At the r²SCAN level, B2 IrAl (Pm-3m) shows a total magnetic moment per atom of 0.0 μ_B/atom.
According to PBEsol, NiMo₅Ge₂ (I4/mcm) (compare: mixture) has a volume calculated with the PBEsol functional of 14.30 Å^3/atom and a PBEsol formation enthalpy ΔH_f at 0 K of -0.144 eV atom⁻¹.
According to r²SCAN+rVV10, BaCN₂ (C2/m) has a D_calc of 3.69 g/cm³ and an E_coh per atom of 5.83 eV atom⁻¹. Measurements on BaCN2 (orthorhombic, Pn21a or Pnma) find a density of 3.11 g/cm³ (single crystal, X-ray density, X-ray diffraction).
At the r²SCAN level, L12 RhMn₃ (Pm-3m) shows a max. atomic moment of 3.86 Bohr magnetons, a net magnetization of 0.80 T, an abs((N_↑ − N_↓)/(N_↑ + N_↓)) at E_F of 53 % and a lowest energy among non-FM spin configurations, referenced to FM of -336 meV per magnetic atom. Measurements on RhMn3 (Pm-3m) find an ordered moment of 3.6 μB (for Mn, 77 K, neutron powder diffraction).